DFT results

r2SCAN+rVV10 predicts that tetragonal Br₃InO₂Tl₄ [P4̄m2] has a volume per atom of 25.3 Å³ per atom. r2SCAN gives rutile FeO₂ (treated as non-magnetic) a volume per atom of 8.5 Å³ per atom. Experimentally, FeO2 (P1) has a volume of 14.21 Å³/atom (diffraction).